Formula; Space group; Case; Functional; Remark; Result; experiment
C1 Mg1 Ti3; Pm-3m; -; PET-OMAD-S (machine-learned potential); -; enthalpy of formation -0.4 eV per atom; -
Ir1 K1 S2; R-3m; -; HSE06; -; calculated band gap 2.3 eV; -
Ag2 Br3 Cl2 Cs3; I4/mmm; under uniaxial strain of +1% in the [110] direction; CHGNet 0.3.0 (machine-learned potential); -; "E_strain 0.250 meV per atom; applied uniaxial stress (σ > 0 for tension) 0.205 GPa"; -
Hf1 Mg1 N4 Sc2; P2/m; -; r²SCAN; -; "cell length a 5.462 Å; unit-cell edge length b 3.182 Å; c-axis length 5.478 Å; crystallographic density Dx 6.436 g/cm³; mean nearest-neighbour distance 2.218 Å; β (conventional cell) 109.1 deg"; -
Ir2 Ta1 Ti1; Pm; -; SG4; -; "DOS within ~0.2 eV of EF 0.727 states/eV per atom; mean Fermi speed 3.513 10⁵ m/s"; -
Hf1 Sn1 Ti1 W1; P4mm; -; PBEsol; -; cell volume per atom 18 A^3/atom; -
Nb1 Rh2 Zn1; Fmmm; -; HSE06; -; DOS within ~0.4 eV of EF 0.288 states/eV per atom; -
CaZnSSe; Pmm2; -; r²SCAN; -; enthalpy of formation -1.4 eV per atom; -
Ag1 Ru2; P63/mmc; -; PBEsol; -; "DOS within ~0.2 eV of EF 1.096 states/eV per atom; Drude plasma energy ħω_p averaged over directions 6.468 eV; basal-plane Drude plasma energy ħω_p 6.973 eV; unscreened plasma frequency along c 5.318 eV; bulk resistivity × MFP, directional mean 5.890 10⁻¹⁶ Ω m²; in-plane ρ0 × λ (⊥ c) 4.870 10⁻¹⁶ Ω m²"; -
In3 Y1; I4/mmm; -; r²SCAN; -; "phonon-limited in-plane resistivity ρab at 300 K 21.89 μΩ-cm; c-axis electron-phonon resistivity at 300 K 19.04 μΩ-cm; electron-phonon coupling strength λ 0.611; electronic mean free path at T = 300 K 5.936 nm"; In3 Y1 (Pm-3m): resistivity = 8 μΩ cm (single crystal, 295 K, four-wire resistance)
Ca1 F6 La1 Na1; P3; under biaxial strain of -1% in the (0001) plane; AM05; -; calculated band gap 6.7 eV; -
Cd5 O1 Se4; I-4m2; -; PBEsol; -; bulk modulus 59 GPa; -
Ba2 Ge4 Pt2 Sb1 Sn1; Amm2; -; r²SCAN+rVV10; -; enthalpy of formation -0.7 eV per atom; -
Ag1 Co2 Zr2; C2/m; -; PBEsol; -; cell volume per atom 16 A^3/atom; -
WMoPt4; P4/mmm; +0.8% uniaxial strain along [001]; OFR2; -; cell volume per atom 15 A^3/atom; -
C4 Hf1 Si1 Zr2; P3m1; (11-20)-plane biaxial strain: +1.5%, cell clamped out of plane; r²SCAN; doubtful; εs 19; -
Al1 P1 S1 Zn1; R3m; (10-10)-plane biaxial strain: +2%, cell clamped out of plane; LAK; -; calculated band gap 2.9 eV; -
Ir3 Mo4 Pt1; Fmm2; -; LDA; -; DOS within ~0.2 eV of EF 0.593 states/eV per atom; -
monoclinic Ga2S3; Cc; (001)-plane biaxial strain: +2.4%, cell clamped out of plane; SCAN+rVV10; -; calculated band gap 2.2 eV; unstrained Ga2S3 (Cc): band gap = 3.2 eV
Pb1 Se1; I4/mmm; -; RPA@r²SCAN; -; enthalpy of formation -0.6 eV per atom; Pb1 Se1 (Fm-3m): formation enthalpy = -23.9 kcal/mol (298 K)
In3NAsSb; P3m1; -1% uniaxial strain along [1-100]; r²SCAN; doubtful; "electron-phonon coupling strength λ 0.333; electronic mean free path at T = 300 K 7.195 nm"; -
As1 Ga2 Sb1; I-42d; -; r²SCAN-L; -; cell volume per atom 26 A^3/atom; -
Zr3Rh2AuAl3; P-62m; -; PET-MAD-S 1.6 (machine-learned potential); -; "single-crystal elastic constant C44 90.07 GPa; polycrystalline Poisson's ratio ν (Hill average) 0.313; longitudinal sound velocity vl (polycrystalline) 5.346 km s⁻¹; transverse sound velocity vt of the polycrystalline aggregate 2.791 km s⁻¹; ΘD (elastic) 357.3 K"; -
Si4 Sr3 Y1; Cm; -; r²SCAN; -; cell volume per atom 26 A^3/atom; -
Ac1 Hg1 I1 O6; P312; (10-10)-plane biaxial strain: +3%, cell clamped out of plane; PET-MAD-S 1.6+D3(BJ) (machine-learned potential); -; "E_strain 18.92 meV per atom; mean biaxial stress (tension positive) 6.066 GPa"; -
Sn2Pb2SSe2Te; Pmm2; -; rev-vdW-DF2; -; maximum zone-centre vibrational frequency of the computational cell 182.6 1/cm; -
Cu2 S1 Se1 Sn1 Te2 Zn1; Cm; -; r²SCAN; -; ⟨d⟩ from the Sn site to its 4 NNs 2.663 Å; -
BaScAgS2Te; Cmcm; -; RS-DDH; -; calculated band gap 1.2 eV; -
Mo1 N4 Nb1 Ti2; P-6m2; -; rev-vdW-DF2; doubtful: it includes the strain energy of another functional's geometry; enthalpy of formation -1.4 eV per atom; -
ZnIr2Te4; Fd-3m; -; r²SCAN; -; enthalpy of formation -0.3 eV per atom; -
Al3 As2 Sb1; Imm2; -; HLE17; doubtful; hole eff. mass (directional harmonic avg.) 0.273 m0; -
Ca1 Cu1 La2 Sr1; P4/mmm; -; vdW-DF-cx; -; calculated band gap 0.0 eV; -